compound  space group  case  method  remark  result  observed
tetrataenite (NiFe)  -  point defect Sn(Ni), Sn doping level: 6.25%  PBEsol  -  density of states within about 0.4 eV of the Fermi level 0.830 states/eV per atom; spin polarisation near the Fermi level -29.75 %; net spin moment of the cell 49.21 μB; largest spin moment on one atom 2.563 μB  -
Cs2AcYTe4  Imm2  -  r2SCAN  -  energy of formation -1.72 eV/atom  -
Cr2Ta2C3  C2/m  -  PET-OMat-S (machine-learned potential)  -  bulk modulus 232 GPa  -
(001) Pb3S2I2 surface  C2/m  t_film = 16.2 Å  HISS+SOC  -  calculated smallest direct gap 1.874 eV  -
CaMn2Bi2  P-3m1  neutral Bi vacancy, 30-atom cell, from the pure elements  r2SCAN  -  defect formation energy 3.06 eV  -
(0001) Fe6ZrGe4 surface  R-3m  t_film = 13.1 Å  r²SCAN+rVV10  not the ground state  density of states within about 0.2 eV of the Fermi level 0.447 states/eV per atom; spin polarisation near the Fermi level -16.54 %; largest spin moment on one atom 2.954 μB  -
Zr2Ga  P63/mmc  -  PBEsol  -  energy of formation -0.49 eV/atom  Zr2Ga (I4/mcm): formation enthalpy -160.2 kJ/mol, or -0.5535 eV/atom (powder, high-temperature direct synthesis calorimetry)
monoclinic arsenic telluride  -  point defect Ca(Te) (site 2 of 3), sublattice concentration 1/18  rVV10  -  lattice constant a 14.41 Å; lattice constant b 4.075 Å; lattice constant c 10.36 Å; mean distance from the doped site to its 5 nearest neighbours 3.180 Å; change in volume per atom -1.082 %  -
trivanadium tetrasulfide (V3S4)  C2/m  (110) surface plane, t_film = 6.1 Å  PBEsol  not the ground state  density of states within about 0.2 eV of the Fermi level 0.623 states/eV per atom; spin polarisation near the Fermi level 25.52 %; largest spin moment on one atom 1.105 μB  -
Cs3AuGe4  Pmmn  (100) surface, 10.7 Å film  r2SCAN  -  electron affinity 2.11 eV  -
YScN2  R-3m  neutral Y vacancy, 28-atom cell  WC  doubtful: the moment doesn't fit the electron count, so bands are partly filled on this k-mesh  net spin moment of the cell 1.454 μB; largest spin moment on one atom 0.187 μB  -
Hf2ZrTaSi2  Fmm2  (110) surface, 6.7 Å film  PBEsol  -  surface energy 2.52 J/m2  -